Calculated properties

| Crystal | Space group | Case | Theory | Calculated electronic band gap [eV] | experiment |
|---|---|---|---|---|---|
| W2Mo | P-3m1, trigonal | +3% biaxial strain in (0001), no Poisson relaxation | SCAN | 0.00 | - |
| B3 aluminum monophosphide | - | biaxially strained by -0.5% in the (110) plane | HSE06 | 2.31 | unstrained AlP (cubic, F-43m): band gap 2.42 eV |
| chalcopyrite silver aluminum diselenide | I-42d, tetragonal | biaxially strained by -1.5% in the (110) plane | PBE | 1.15 | unstrained AgAlSe2 (I-42d): band gap 2.55 eV |
| NaGaSeTe | - | two-dimensional (2D) nanosheet | r²SCAN | 0.00 | - |
| ordered In0.5Ga0.5P | P3m1, trigonal | under an applied pressure of 6 GPa | GW (G0W0@PBE) | 1.61 | In0.5Ga0.5P (alloy, F-43m) at ambient pressure: band gap 1.98 eV |
| ordered Ba0.5Ca0.5HfO3 | Pm, monoclinic | uniaxial [010] strain of +2.25%, laterally clamped | HSE06@PBE | 5.20 | - |
| ordered BaZr0.5Ti0.5O3 | P4mm, tetragonal | starting from the monoclinic Cm structure | GW (G0W0@PBE) | 3.92 | BaZr0.5Ti0.5O3 (alloy, Pm-3m): band gap 3.3 eV (diffuse reflectance) |
| B4AlNSb4 | R3m, rhombohedral | - | PBEsol+D3(BJ) | 0.00 | - |
| Cd2MgS3 | I-4m2, tetragonal | - | GLLB-SC | 3.34 | - |
| Al2O3 | Pbcn | - | HSE06@PBE | 7.43 | Al2O3 (α, R-3c): band gap 8.7 eV (single crystal) |
| wurtzite cadmium(II) sulfide | P6_3mc, hexagonal | biaxially strained by -1.2% in the (11-20) plane | HSE06@PBE | 2.12 | unstrained CdS (P63mc): band gap 2.4 eV (295 K) |
| Cd2PI | R3m, rhombohedral | biaxially strained by -1.5% in the (0001) plane | PBEsol | 0.00 | - |